Simulation summary

With MACE-MPA-0 (machine-learned potential), we obtain for IrPtAl2 (P4/mmm) an elastic tensor component C44 of 77.07 GPa, a Hill-averaged Poisson ratio of 0.343, a polycrystalline longitudinal sound velocity of 5.247 km s⁻¹, a vt (polycrystal) of 2.562 km s⁻¹ and a Debye characteristic temperature from elastic data of 353.6 K.
Calculations on SiSn (P-3m1) with GFN1-xTB (tight binding) yield an elastic tensor component C44 of 10.60 GPa.
With PET-OMat-S (machine-learned potential), we obtain for HfTaZrN3 (P3m1) an elastic tensor component C44 of 171.2 GPa, a Hill-averaged Poisson ratio of 0.312, a polycrystalline longitudinal sound velocity of 5.978 km s⁻¹, a vt (polycrystal) of 3.127 km s⁻¹ and a Debye characteristic temperature from elastic data of 461.4 K.
With PET-MAD-S 1.6 (machine-learned potential), we obtain for Si5C3Ge2 (I-4m2) an elastic tensor component C44 of 114.4 GPa.
Experimentally, YAlO3 (Pnma) has a longitudinal speed of sound of 8.13 km/s (at room temperature, from the elastic moduli and density). Experimentally, YAlO3 (perovskite structure, Pnma) has a transverse speed of sound of 4.57 km/s (polycrystal). With MACE-MPA-0+D3(BJ) (machine-learned potential), we obtain for YAlO3 (yttrium orthoaluminate) (R32) an elastic tensor component C44 of 73.97 GPa, a Hill-averaged Poisson ratio of 0.311, a polycrystalline longitudinal sound velocity of 7.773 km s⁻¹, a vt (polycrystal) of 4.074 km s⁻¹ and a Debye characteristic temperature from elastic data of 600.9 K.
Calculations on HfZn2Ge (P4/mmm) with PET-OMat-S (machine-learned potential) yield an elastic tensor component C44 of 44.76 GPa, a Hill-averaged Poisson ratio of 0.296, a polycrystalline longitudinal sound velocity of 3.992 km s⁻¹, a vt (polycrystal) of 2.150 km s⁻¹ and a Debye characteristic temperature from elastic data of 280.3 K.
With PBEsol, we obtain for InBNAs (R3m) (at the lattice parameters of InBNP) an elastic tensor component C44 of 37.08 GPa.
Calculations on InY2AlN4 (P-4m2) with PET-OMat-S (machine-learned potential) yield an elastic tensor component C44 of 53.76 GPa, a Hill-averaged Poisson ratio of 0.332, a polycrystalline longitudinal sound velocity of 5.928 km s⁻¹, a vt (polycrystal) of 2.975 km s⁻¹ and a Debye characteristic temperature from elastic data of 400.8 K.
Calculations on HgZnSeTe (P3m1) with PET-MAD-S 1.6 (machine-learned potential) yield an elastic tensor component C44 of 15.10 GPa, a Hill-averaged Poisson ratio of 0.326, a polycrystalline longitudinal sound velocity of 3.257 km s⁻¹, a vt (polycrystal) of 1.655 km s⁻¹ and a Debye characteristic temperature from elastic data of 179.7 K.
Calculations on CdHgSSe (P3m1) with PET-OMat-S (machine-learned potential) yield an elastic tensor component C44 of 13.66 GPa, a Hill-averaged Poisson ratio of 0.349, a polycrystalline longitudinal sound velocity of 3.295 km s⁻¹, a vt (polycrystal) of 1.587 km s⁻¹ and a Debye characteristic temperature from elastic data of 174.0 K.
With PET-OMat-S (machine-learned potential), we obtain for Fe2Co2Pt3 (I4mm) an elastic tensor component C44 of 96.70 GPa.
Experimentally, Pt (Fm-3m) has a C44 of 77 GPa (extrapolated to 0 K). With PBEsol, we obtain for face-centered cubic platinum an elastic tensor component C44 of 78.76 GPa.
Calculations on PbSnGe2 (R3m) with SevenNet-l3i5 (machine-learned potential) yield an elastic tensor component C44 of 10.12 GPa, a Hill-averaged Poisson ratio of 0.390, a polycrystalline longitudinal sound velocity of 3.182 km s⁻¹, a vt (polycrystal) of 1.351 km s⁻¹ and a Debye characteristic temperature from elastic data of 144.5 K.
Calculations on MgZr2N3Cl (P4/mmm) with r2SCAN yield an elastic tensor component C44 of 26.01 GPa and a Hill-averaged Poisson ratio of 0.303.
With MACE-MPA-0 (machine-learned potential), we obtain for W4CoP (P4/mcc) an elastic tensor component C44 of 119.0 GPa, a Hill-averaged Poisson ratio of 0.328, a polycrystalline longitudinal sound velocity of 5.011 km s⁻¹, a vt (polycrystal) of 2.533 km s⁻¹ and a Debye characteristic temperature from elastic data of 353.1 K.
With PET-OMAD-S (machine-learned potential), we obtain for Zr3CN (R3c) an elastic tensor component C44 of 91.26 GPa.